Computed values

- CdI2-type HfSe$_{2}$: HSE06@PBE calculated min. direct gap 2.269 eV; vs observed: smallest direct gap = 2.02 eV (1T, reflectivity)
- hexagonal ordered Ge$_{0.75}$Si$_{0.25}$ in P6$_{3}$mc, #186: HSE06 calculated min. direct gap 0.897 eV
- wurtzite CdTe(10$\bar{1}$0) in P6$_{3}$mc, #186, 4.0-Å-thick slab: LDA calculated min. direct gap 1.582 eV; vs observed: CdTe (P63mc): band gap = 1.47 eV (film, UV-Vis absorption)
- Janus SnSSe in P3m1, sheet, 2 layers: LDA calculated min. direct gap 1.150 eV
- SnPtS2Se2 in Pm, sheet, 2 layers: PBE+D3(BJ) calculated min. direct gap 1.081 eV
- orthorhombic Mo1 Si6 W2 in C222, #21: HSE06 calculated min. direct gap 1.002 eV
- monoclinic In3 S1 Se2 in Cm, #8: vdW-DF-cx calculated min. direct gap 0.421 eV
- monoclinic ordered Ga$_{0.4}$Al$_{0.6}$As(11$\bar{2}$0) in Cm, #8, 8.0-Å-thick slab: LDA calculated min. direct gap 1.497 eV
- tetragonal Hf1 O4 Sn1(110) in I4$_{1}$md, #109, 7.3-Å-thick slab: PBE0@PBE calculated min. direct gap 4.773 eV
- rhombohedral Pb3 S2 Se3 Sn2(11$\bar{2}$0) in R$\bar{3}$m, #166, 8.6-Å-thick slab: HSEsol calculated min. direct gap 1.595 eV
- rhombohedral ordered AlTe$_{0.5}$Se$_{0.5}$ in R3m, #160, sheet, 2-layer: HSE06 calculated min. direct gap 2.570 eV
- delafossite CuScO$_{2}$(10$\bar{1}$0) in R$\bar{3}$m, #166, 5.5-Å-thick slab: PBE calculated min. direct gap 1.020 eV; vs observed: bulk CuScO2 (3-layer polytype, R-3m): optical gap = 3.88 eV (powder, UV-vis absorption spectra)